DFT results

compound	symmetry	system	theory	remark	result	expt.
PbSi5N8	R-3m	+1.5% biaxial strain in the (0001) plane	GFN1-xTB (tight binding)	-	calculated band gap 1.46 eV	-
La2NiO4	Fmmm	+1.2% biaxial strain in the (110) plane	DFT (PBEsol)	-	magnetic moment 0.00 μB per atom	-
hexagonal GaBNP	P-6m2	+0.5% biaxial strain in the (0001) plane	DFT-LDA	without LO-TO splitting	highest zone-center phonon 969 cm⁻¹	-
cubic MoLi7	Fm-3m	-	PET-OMat-S (machine-learned potential)	-	lowest optical phonon at the zone centre (negative if imaginary) 78.45 cm⁻¹	-
Sr2RuNbO6	I4/m	+0.75% biaxial strain in the (001) plane	DFT (PBE)	-	density of states within about 0.2 eV of the Fermi level 0.337 states/eV per atom; spin polarisation near the Fermi level -85.10 %; largest spin moment on one atom 0.769 μB; energy relative to the unstrained cell 1.194 meV/atom; mean in-plane stress, positive in tension 2.257 GPa	-
SnSrTiZrO6	F-43m	-	DFT (PBEsol)	-	density 5.674 g/cm³; mean distance to the nearest neighbour 2.136 Å; lattice constant a 8.024 Å; mean distance from the Sn site to its 12 nearest neighbours 2.838 Å	-
tetragonal calcium titanium trioxide	-	-1% uniaxial strain along [110]	DFT (PBEsol)	doubtful	hole mass (harmonic mean over directions) 1.938 m_e	-
α-quartz SiO2	P3221	+1.2% uniaxial strain along [0001]	non-SCC DFTB (tight binding)	-	volume 12.4 Å³ per atom	unstrained SiO2 (P3221): volume 12.56 Å³/atom (diffraction)
MnBi2Te4	-	2D sheet	PET-OMat-S (machine-learned potential)	-	lowest optical phonon at the zone centre (negative if imaginary) 21.96 cm⁻¹	-
TiNbO4	P-4m2	-	PET-OMat-S (machine-learned potential)	-	volume 10.6 Å³ per atom	-
orthorhombic ordered CsCl0.25Br0.75	Cmmm	-	PET-MAD-S 1.6 (machine-learned potential)	without LO-TO splitting	highest zone-center phonon 114 cm⁻¹	-
InVCSn	P3m1	-	DFT (PBE)	-	magnetic moment 0.16 μB per atom	-